r2SCAN gives SnBeP2 in I-42d, no. 122 a n (E ⊥ c) of 3.162 and a refractive index for polarisation parallel to the c-axis of 3.071.
r2SCAN gives AlGa2N3 in Imm2, no. 44 a refractive index na (E ∥ a) of 2.238, a refractive index for light polarized along the b axis of 2.238 and a refractive index for polarisation parallel to the c-axis of 2.235.
r2SCAN gives Zn2HgMgS4 in I-42m, no. 121 a n (E ⊥ c) of 2.343 and a refractive index for polarisation parallel to the c-axis of 2.361.
r2SCAN gives CsTi3O19P5 in Cm, no. 8 a refractive index for light polarized at θ = 29° from z and φ = 180° from x of 1.777, a refractive index for light polarized at θ = 61° from z and φ = 0° from x of 1.791 and a refractive index for light polarized along the b axis of 1.801.
r2SCAN predicts that 3R-tungsten disulfide has a n (E ⊥ c) of 3.652 and a refractive index for polarisation parallel to the c-axis of 2.342. Experiment gives WS2 (P63/mmc) a refractive index of 3.75 (at 1550 nm, in the basal plane, spectroscopic ellipsometry). Experiment gives WS2 (layered, uniaxial, P63/mmc) a refractive index of 2.44 (at 1550 nm, along c, spectroscopic ellipsometry).
r2SCAN predicts that LiTcO4·3H2O in P63mc has a n (E ⊥ c) of 1.684 and a refractive index for polarisation parallel to the c-axis of 1.615.
r2SCAN gives gamma-aluminium oxyhydroxide in Cmc21, no. 36 a refractive index na (E ∥ a) of 1.641, a refractive index for light polarized along the b axis of 1.659 and a refractive index for polarisation parallel to the c-axis of 1.668. As measured, it has a refractive index of 1.652 (at 589 nm, middle principal value, optical mineralogy) and a refractive index of 1.661 (at 589 nm, greatest principal value, optical mineralogy).
r2SCAN gives Ga2SrSb2O7 in R32, no. 155 a n (E ⊥ c) of 1.901 and a refractive index for polarisation parallel to the c-axis of 1.753.
r2SCAN predicts that ZnTiN2 in Pna21 has a refractive index na (E ∥ a) of 2.685, a refractive index for light polarized along the b axis of 2.652 and a refractive index for polarisation parallel to the c-axis of 2.743.
r2SCAN and r2SCAN+rVV10 gives Cd3BeTe4 in I-42m a n (E ⊥ c) of 2.738 and a refractive index for polarisation parallel to the c-axis of 2.708.
r2SCAN predicts that RbVO6S in P212121, no. 19 has a refractive index na (E ∥ a) of 1.870, a refractive index for light polarized along the b axis of 1.694 and a refractive index for polarisation parallel to the c-axis of 1.719.
r2SCAN and r2SCAN+rVV10 gives molybdenum sulfide selenide (MoSeS) in P-6m2, no. 187 a n (E ⊥ c) of 3.940 and a refractive index for polarisation parallel to the c-axis of 2.524.
r2SCAN gives Nd2Be2SiO7 in P-421m a n (E ⊥ c) of 1.881 and a refractive index for polarisation parallel to the c-axis of 1.841.
r2SCAN predicts that CdCu2SiTeS3 in Cm, no. 8 has a refractive index for light polarized along the b axis of 2.733, a refractive index for light polarized at θ = 42° from z and φ = 180° from x of 2.771 and a refractive index for light polarized at θ = 48° from z and φ = 0° from x of 2.841.
r2SCAN gives iodyl fluoride (IO2F) in P212121, no. 19 a refractive index na (E ∥ a) of 1.924, a refractive index for light polarized along the b axis of 2.125 and a refractive index for polarisation parallel to the c-axis of 2.030.
r2SCAN predicts that CdBr2 in P63mc has a n (E ⊥ c) of 2.014 and a refractive index for polarisation parallel to the c-axis of 1.858. In the lab, CdBr2 (R-3m) shows a refractive index of 1.866 (at 589 nm, least principal value).